DFT results

formula  space group  case  experiment  functional  remark  theoretical band gap [eV]
SnNF  F-43m  -  -  GW (G0W0@PBE)  -  0.82
IrSbTe  Pca2₁  -  -  PBE  -  0.49
LaPd₂As₂  I4/mmm  -  band gap 0 eV (ThCr2Si2 type, collapsed tetragonal, a metal, no gap)  r²SCAN  -  0.00
TiTaC₂  R-3m  +5.4% shear strain between [11-20] and [0001]  -  PBEsol  -  0.00
Ge₂Si₅C₅  P3m1  at 1 GPa  -  r²SCAN  -  0.00
Ru₂Rh  C2/c  -  -  optB88-vdW  -  0.00
SnSSe  C2  -  SnSSe (alloy, P-3m1): band gap 1.59 eV (nanostructure, diffuse reflectance)  HSEsol  -  1.20
Ga₃Al₃N₅As  Cm  +2% biaxial strain in the (010) plane, other dimensions held  -  LAK  -  0.00
ordered KBr₀.₅I₀.₅  P4/mmm  +2.25% shear strain between [100] and [001]  -  GW (G0W0@PBE)  -  5.05
TaW₃S₂Se₆  Pm  -0.75% uniaxial strain along [001]  -  r²SCAN  -  0.00
14H-SiC  P3m1  +1.6% uniaxial strain along [1-100]  unstrained SiC (phase not stated): band gap 2.3 eV (298 K, one of two polymorphs)  r²SCAN  -  2.07
Sb₂SeTe₂  R3m  -0.5% uniaxial strain along [1-100]  unstrained Sb2SeTe2 (R-3m): band gap 0.34 eV (296 K, optical transmission)  HSE06  -  0.32
berndtite (SnS₂)  P-3m1  +2% uniaxial strain along [1-100]  unstrained SnS2 (2H polytype, hexagonal layered, P-3m1): band gap 2.25 eV (single crystal, 300 K, FTIR optical absorption)  r²SCAN+D3(BJ)  -  1.38
2H-Ge  -  -  -  r²SCAN  doubtful: the gap is so narrow that the bands may be crossed or inverted  0.10
α-quartz GeO2  P3221  at 3 GPa  GeO2 (hexagonal, quartz type, P3121) at ambient pressure: band gap 6.6 eV  PBEsol  -  3.41
H₂PbO₂  Cm  -  -  LDA  -  2.29
TiMoGe₂Si₂  F222  -  -  PBEsol  -  0.00
CaIrO3  Cmcm  at 12 GPa  CaIrO3 (post-perovskite, Cmcm) at ambient pressure: band gap 0.34 eV (resistivity)  optB88-vdW  -  0.00
Pb₂Sn₂I₇Br  -  nanosheet, +2% biaxial strain in its plane  -  r²SCAN  -  2.32
W3AlC2  P63/mmc  on the lattice of Ta3AlC2  -  PBE  -  0.00
YHf₂Zr  Pmm2  +2.4% uniaxial strain along [001]  -  r²SCAN  -  0.00
Zn5Se2Te3  I-4m2  +3% uniaxial strain along [001]  -  PBE  -  0.79
InGaAl₂N₄  P3m1  +3% uniaxial strain along [0001]  -  PBE0@PBE  -  2.65
LiGaSn₂O₆  R3  -  -  PBE  -  1.86
Zn4GeSiO8  I-4  +4.5% uniaxial strain along [100], other dimensions held  -  PBEsol  -  2.07
CrMnSe2  P-3m1  at 2.5 GPa  -  r²SCAN  not the ground state  0.00
ordered Zn₃Sb₁.₅As₀.₅  R-3m  -  -  HSE03  -  0.00
stishovite (SiO₂)  -  +2.4% shear strain between [100] and [001]  unstrained SiO2 (P42/mnm): optical gap 8.75 eV (single crystal, 290 K, optical absorption threshold)  GLLB-SC  -  8.96
HfSiO₄  P-4m2  -  HfSiO4 (amorphous): band gap 6.0 eV  LDA  -  2.14
Ag₂Ni₃Sn₂  Cm  -4.5% biaxial strain in the (010) plane, other dimensions held  -  PBE  -  0.00
Ge₄S₂SeTe  Pm  -  -  GLLB-SC  -  1.14
InGa₂AlO₆  R3  R3 order with 46% unlike pairs  -  PBE0@PBE  -  5.09